DFT results

monoclinic chromous sulfide was studied in r2SCAN+rVV10 (remark: in its own antiferromagnetic order), where its magnetic moment per atom equals 0.00 μ_B/atom. In experiments on BaSO4 (Pnma), the volume is 14.44 Å³/atom (293 K, diffraction). Within PBEsol, BaSO4 (Pnma) is found to have a mean atomic volume of 14.2 Å3/atom.